DFT results

compound & space group & system & theory & remark & volume [Å³ per atom] & measured \\
\hline
Fe2Ni & Fm-3m & - & RPBE & - & 14.1 & - \\
CrTiNbN3 & P3m1 & -3% biaxial strain parallel to (0001) & PBE & - & 9.4 & - \\
LuHf2Zr & Pmm2 & - & SCAN & - & 23.2 & - \\
3R-molybdenum diselenide & R3m & +1.5% biaxial strain parallel to (0001) & rev-vdW-DF2 & - & 21.5 & - \\
SbInS2Te & Imm2 & - & PET-OMAD-S (machine-learned potential) & - & 31.5 & - \\
CdZn3Se4 & Cm & at 12 GPa & PET-MAD-S 1.6 (machine-learned potential) & - & 20.8 & - \\
AlIn3O6 & R3 & -1.6% biaxial strain parallel to (11-20) & SevenNet-l3i5 (machine-learned potential) & - & 11.7 & - \\
CoVAsO6 & Cc & - & PBEsol & - & 12.8 & - \\
Ruddlesden-Popper Sr2TiO4 & I4/mmm & -1% biaxial strain in the (110) plane & LAK & - & 13.8 & unstrained Sr2TiO4 (I4/mmm): volume 13.58 Å³/atom (diffraction) \\
HfZrSi2O8 & I-4m2 & [100] axis strained uniaxially by -1.2% & PBEsol & - & 10.7 & - \\
HfSnS4 & P2/m & - & PBE+D3(BJ) & - & 22.2 & - \\
Sc2In2AlN5 & R3m & - & MACE-MPA-0 (machine-learned potential) & - & 11.5 & - \\
TiSn3S4Te4 & R3m & -2.4% biaxial strain parallel to (0001) & PBEsol & - & 26.6 & - \\
TaNbN2 & C2/m & at 1.5 GPa & MACE-MPA-0 (machine-learned potential) & - & 11.3 & - \\
SnPBr & P3m1 & - & r2SCAN+D3(BJ) & - & 26.9 & - \\
AlCu & P3m1 & - & EAM (force field) & doubtful: it relaxed to a cell whose proportions differ from the given one's by over 8% & 14.3 & AlCu (C2/m): volume 14.03 Å³/atom (diffraction) \\
GeSi5N8 & I-4 & - & GFN1-xTB (tight binding) & - & 10.6 & - \\
antimony & Im-3m & - & MACE-MPA-0 (machine-learned potential) & - & 26.8 & Sb (R-3m): volume 29.99 Å³/atom (78 K, diffraction) \\
LiAuO & Fddd & - & PET-MAD-S 1.6 (machine-learned potential) & - & 12.9 & - \\
Pt2Pd3RuSi3 & Pm & [100] axis strained uniaxially by -1.5% & PET-OMat-S (machine-learned potential) & - & 14.6 & - \\
elemental silver & - & - & PBEsol & - & 16.6 & volume 16.87 Å³/atom (diffraction) \\
LiAuS2 & C2/c & - & PBE & - & 20.3 & - \\
Al4P2AsSb & Pmm2 & [010] axis strained uniaxially by -2% & LDA & - & 22.3 & - \\
cubic Laves phase yttrium dialuminide & - & -0.5% biaxial strain parallel to (001) & PBE & - & 20.2 & - \\